DFT results

Within r²SCANh, Ge1 Si11 (space group Pmm2, No. 25) is found to have a calculated minimum direct energy gap of 1.328 eV.
Ir1 Na1 S2 (space group P-3m1, No. 164) was studied in DFT (PBEsol) (remark: without LO-TO splitting), where its maximum zone-center phonon frequency (no LO-TO splitting) equals 344 cm^-1.
Within DFT (r2SCAN), Mg1 Ti2 W1 (space group P4/mmm, No. 123) is found to have an enthalpy of formation of 0.05 eV per atom.
Cd1 Ga4 P4 Se1 (space group R3m, No. 160) was studied in DFT (r2SCAN), where its effective mass of electrons equals 0.15 mₑ.
Within SevenNet-0 (machine-learned potential), eta-Ti3N2 is found to have a frequency of the lowest Γ-point optical mode (negative values denote imaginary frequencies) of 108.3 cm^-1.
Within PBEsol+SOC, Au1 Ir1 Sc4 (space group P4/mmm, No. 123) (on the lattice of Ti4IrAu) (remark: doubtful: a missing or small moment may come from starting with too little spin, or none) is found to have a net spin moment of 0.00 Bohr magnetons per atom.
Within PET-OMat-S (machine-learned potential), chalcopyrite beryllium silicon nitride (space group I-42d, No. 122) is found to have a V/N of 8.5 Å3/atom. In the lab, BeSiN2 (Pna21) shows a volume of 8.36 Å³/atom (diffraction).
BaAuSi (space group P-6m2) was studied in DFT (LDA), where its calculated energy band gap equals 0.00 eV.
Ag1 Au1 Pt8 (space group P2/m, No. 10) was studied in DFT (PBEsol), where its enthalpy of formation equals 0.01 eV per atom.
Within BEEF-vdW, LaGa6Zn (space group P4/mmm) is found to have a V/N of 20.4 Å3/atom.
YN (yttrium nitride) (space group P6_3/mmc, No. 194) was studied in DFT (PBEsol), where its K_0 equals 138 GPa.
ZnIn2Se4 (zinc indium selenide) (space group P-42m, No. 111) was studied in DFT (PBEsol), where its enthalpy of formation equals -0.56 eV per atom.